Simulation summary

Within DFT (PBE), Heusler Ni2NbGa [#225] is found to have a volume per atom of 13 Å^3/atom.

Measurements on LaCoGe3 (I4mm) find a volume of 18.67 Å³/atom (diffraction). tetragonal LaCoGe3 [#107] was studied in HSEsol, where its volume per atom equals 18 Å^3/atom.

In experiments on TiAu2 (I4/mmm), the volume is 16.74 Å³/atom (diffraction). Within r²SCANh, TiAu2 [I4/mmm] is found to have a volume per atom of 17 Å^3/atom.

Measurements on PtSn (P63/mmc) find a volume of 19.78 Å³/atom (diffraction). hexagonal PtSn was studied in DFT (PBE), where its volume per atom equals 21 Å^3/atom.

Experiment gives YGa (Cmcm) a volume of 23.79 Å³/atom (diffraction). orthorhombic YGa [#63] was studied in PBE+D3, where its volume per atom equals 23 Å^3/atom.

In experiments on Li2SO4·H2O (P21), the volume is 10.33 Å³/atom (diffraction). monoclinic Li2SO4·H2O [#4] was studied in DFT (PBE), where its volume per atom equals 11 Å^3/atom.

As measured, ScNi (Pm-3m) has a volume of 15.94 Å³/atom (diffraction). Within MACE-MPA-0 (a learned potential that was trained on PBE), at its own relaxed structure and not DFT's, cubic ScNi [#221] is found to have a volume per atom of 16 Å^3/atom.

As measured, LaOCl (P4/nmm) has a volume of 19.47 Å³/atom (293 K, diffraction). Within vdW-DF2, matlockite-type LaOCl is found to have a volume per atom of 21 Å^3/atom.

Measurements on LaCu2 (P6/mmm) find a volume of 20.76 Å³/atom (diffraction). Within LAK, LaCu2 [P6/mmm] is found to have a volume per atom of 22 Å^3/atom.

In experiments on Fe2As (P4/nmm), the volume is 13.10 Å³/atom (diffraction). Within PBE+U, tetragonal Fe2As [#129] is found to have a volume per atom of 16 Å^3/atom.

Experimentally, Zn2GeO4 (R-3) has a volume of 13.41 Å³/atom (diffraction). Within BLYP, Zn2GeO4 [R-3] is found to have a volume per atom of 14 Å^3/atom.

Experimentally, Fe7C3 (Pnma) has a volume of 9.31 Å³/atom (diffraction). orthorhombic Fe7C3 [#62] was studied in vdW-DF2, where its volume per atom equals 10 Å^3/atom.

Experiment gives Co2MnSi (Fm-3m) a volume of 11.09 Å³/atom (diffraction). Heusler Co2MnSi was studied in r2SCAN meta-GGA, where its volume per atom equals 11 Å^3/atom.

In experiments on Nb3Ge (Pm-3n), the volume is 17.25 Å³/atom (diffraction). Within r²SCAN+D4, A15 Nb3Ge is found to have a volume per atom of 17 Å^3/atom.

Experiment gives BeAl2O4 (Pnma) a volume of 8.16 Å³/atom (diffraction). chrysoberyl (BeAl2O4) was studied in optB86b-vdW, where its volume per atom equals 8 Å^3/atom.

When LaSb (Fm-3m) is measured, the volume is 33.93 Å³/atom (diffraction). Within vdW-DF2, B1 LaSb is found to have a volume per atom of 38 Å^3/atom.

Within DFT (PBE), Heusler Co2TiAl is found to have a volume per atom of 12 Å^3/atom.

In the lab, Pt5Se4 (P21/c) shows a volume of 18.35 Å³/atom (diffraction). Within r²SCAN+D3, luberoite (Pt5Se4) is found to have a volume per atom of 18 Å^3/atom.

As measured, RbAg2SbS4 (P3221) has a volume of 26.49 Å³/atom (diffraction). Within r²SCAN+rVV10, trigonal RbAg2SbS4 [#154] is found to have a volume per atom of 26 Å^3/atom.

Pb3BiV3O12 [Cc] was studied in BEEF-vdW, where its volume per atom equals 18 Å^3/atom.

Experiment gives Na2Zn3(SeO3)4 (C2/c) a volume of 14.16 Å³/atom (293 K, diffraction). Within LAK, monoclinic Na2Zn3(SeO3)4 [#15] is found to have a volume per atom of 14 Å^3/atom.

In experiments on GaAs (F-43m), the volume is 22.59 Å³/atom (diffraction). Within DFT (PBEsol), zinc-blende GaAs [#216] is found to have a volume per atom of 23 Å^3/atom.

Co2FeSi [Fm-3m] was studied in PBE0, where its volume per atom equals 11 Å^3/atom.

As measured, HgIn2Te4 (I-4) has a volume of 33.81 Å³/atom (diffraction). Within LAK, HgIn2Te4 [I-42m] is found to have a volume per atom of 38 Å^3/atom.